Simulation summary

RbAlGe2Te6 (P1)
functional: r2SCAN+rVV10
calculated energy band gap: 1.11 eV

MgGa2O4 (R-3m)
functional: HSE06
calculated energy band gap: 2.97 eV

RbLiSO4 (lithium rubidium sulfate) (I-4)
functional: HSE06
calculated energy band gap: 6.89 eV

MgIn2Br4 (Fd-3m)
functional: r2SCAN
calculated energy band gap: 2.01 eV

tetragonal sodium alanate
functional: HSE06
calculated energy band gap: 5.81 eV

Mo2CClF (P3m1)
functional: HSE06
calculated energy band gap: 0.72 eV

AgHg2GaTe4 (Pm)
functional: HSE06+D3
calculated energy band gap: 0.22 eV

ceria (CeO2) (Fm-3m)
functional: HSE06
calculated energy band gap: 3.56 eV
observed: optical gap 3.25 eV (from O 2p to Ce 4f states, at an unstated temperature, by diffuse reflectance)